Calculated properties

SOGGA gives hexagonal Ti2Co3Si(10-10) in P6_3/mmc, hexagonal (12.4 Å thick film) a theoretical Eg of 0.00 eV.

r2SCAN predicts that Li substituting for Zn in KZnSb in P-6m2 (1 in 8) has a substitution energy E_sub of 0.04 eV.

PET-OMAD-S (machine-learned potential) gives tetragonal YScAs(101) in P4/nmm, tetragonal (10.8 Å thick film) an E_surf of 1.34 J/m^2.

PBEsol gives LaSeO in Cmce a volume per atom of 20.3 A^3/atom.

PBEsol predicts that the point defect Zn(Pd) in orthorhombic PdSn5 in Fmmm, orthorhombic (1/4 substitution) has an average DOS within approximately ±0.4 eV of the Fermi level of 0.437 states/eV per atom.

BEEF-vdW predicts that rhombohedral PdAu2 in R-3m, rhombohedral has an average DOS within approximately ±0.2 eV of the Fermi level of 0.425 states/eV per atom.

r2SCAN gives tetragonal Cu4CrFeSn2S8 in I-4m2, tetragonal a magnetic moment of 0.50 Bohr magnetons per atom.

r2SCAN predicts that the (110) surface of Sc2RuIn in P4/mmm (6.9 Å film) has a workfunction of 4.13 eV.

r2SCAN gives tetragonal Pt3AuPd2Cu6 in I4mm, tetragonal a ΔHf of -0.14 eV per atom.

PBEsol predicts that trigonal Zr3InCN in P-3m1, trigonal has an average DOS within approximately ±0.4 eV of the Fermi level of 0.363 states/eV per atom.

r2SCAN gives Na2Li4W3O12 in P-1 a volume per atom of 15.0 A^3/atom.

LDA predicts that the point defect In(Sn) in monoclinic SnGe5 in Cm, monoclinic (1/6 substitution) (remark: doubtful: it includes the strain energy of another functional's geometry) has a substitution energy E_sub of 0.30 eV.

HSE06 predicts that the (110) surface of SrZnSn2 in P21/m (9.8 Å film) has a theoretical Eg of 0.00 eV.

HISS predicts that the point defect Sc(Ti) in hexagonal Ti2Nb3Ge3 in P6_3/mcm, hexagonal (1/8 substitution) (remark: doubtful: the cells may differ in a second way, such as a distortion that only some of them made, so their differences needn't come from the stated change) has an average DOS within approximately ±0.4 eV of the Fermi level of 0.502 states/eV per atom.

r2SCAN gives the point defect H(O) in orthorhombic CuBiO2 in Immm, orthorhombic (1/16 substitution) a length of lattice vector a of 3.968 Å, a b-axis length of 5.928 Å, a c lattice constant of 11.13 Å, a mean distance between the dopant and the closest atom of 1.499 Å and a relative change in mean atomic volume of -0.714 %.

r2SCAN predicts that Cl substituting for B (site 1 of 3) in Ta3W3B4 in Cm (1 in 12) has a substitution energy E_sub of 5.76 eV.

optB86b-vdW gives tetragonal V3Cu2 in I4/mmm, tetragonal an average DOS within approximately ±0.2 eV of the Fermi level of 0.753 states/eV per atom.

HSE06 gives B substituting for Al (site 3 of 4) in In3Al4P6As in Cm (1 in 12) a substitution energy E_sub of 2.24 eV.

MACE-MPA-0+D3(BJ) (machine-learned potential) predicts that Te substituting for Sb (site 1 of 3) in In8P5Sb3 in Pm (1 in 6) has a substitution energy E_sub of -0.27 eV.

HSE06 gives monoclinic La2NSeF(110) in C2/m, monoclinic (7.6 Å thick film) (remark: doubtful: the cells may differ in a second way, such as a distortion that only some of them made, so their differences needn't come from the stated change) an E_surf of 1.03 J/m^2.

MACE-MPA-0 (machine-learned potential) predicts that hexagonal Ni6TiSiGe3 in P-6m2, hexagonal has a θD from elastic constants of 400.9 K.

r2SCAN predicts that the point defect v(Ni)^0 (site 1 of 5) in tetragonal VNi14Ge in P4/mmm, tetragonal (cell size N_atoms = 32) (remark: doubtful) has an average DOS within approximately ±0.4 eV of the Fermi level of 0.940 states/eV per atom, a spin polarisation near the Fermi level of -60.02 %, a M_tot per cell of 11.56 μ_B and a max. atomic spin moment ms of 0.944 μ_B.

PBEsol gives monoclinic Zn4SeTe2S in Cm, monoclinic a ΔHf of -0.52 eV per atom.

HSEsol+SOC predicts that tetragonal NaBGeO4(100) in I-4, tetragonal (4.8 Å thick film) has an E_vac − E_VBM of 6.96 eV.

Experiment gives NiTiO3 (R-3) an ordered moment of 2.25 μB (for Ni). HSE06 gives ilmenite NiTiO3 in R-3, rhombohedral (remark: not the ground state) a theoretical widest DOS gap near the Fermi level EF of 4.078 eV, a theoretical HOMO-LUMO gap of 4.078 eV and a max. atomic spin moment ms of 1.740 μ_B.

r2SCAN predicts that rhombohedral Ta6NbCo6 in R-3m, rhombohedral has a frequency of the lowest Γ-point optical mode (negative values denote imaginary frequencies) of 67.79 1/cm.

BEEF-vdW gives hexagonal CaAuAs in P-6m2, hexagonal an average DOS within approximately ±0.2 eV of the Fermi level of 0.261 states/eV per atom and an average electron speed at the Fermi level of 4.269 10⁵ m/s.

BEEF-vdW predicts that the point defect W(Bi) (9-fold site) in tetragonal Ba7Bi3O2 in I4/mmm, tetragonal (1/6 substitution) (remark: doubtful: it includes the strain energy of another functional's geometry) has a substitution energy E_sub of 6.99 eV.

LDA gives a (10-11) film of SrO (about 15 Å thick) an E_vac − E_VBM of 4.12 eV.

r²SCAN+D3(BJ)-ATM predicts that rhombohedral MgVN2(11-20) in R-3m, rhombohedral (5.8 Å thick film) has an average DOS within approximately ±0.2 eV of the Fermi level of 0.211 states/eV per atom, a spin polarisation near the Fermi level of 97.85 % and a max. atomic spin moment ms of 0.870 μ_B.

SevenNet-l3i5 (machine-learned potential) gives hexagonal RbNiBr3(10-10) in P6_3/mmc, hexagonal (12.5 Å thick film) (remark: not the ground state) an E_surf of 0.06 J/m^2.

revTPSS predicts that rhombohedral ordered In0.4Al0.6P(11-20) in R3m, rhombohedral (6.0 Å thick film) (remark: doubtful: it includes the strain energy of another functional's geometry) has an E_surf of 0.78 J/m^2.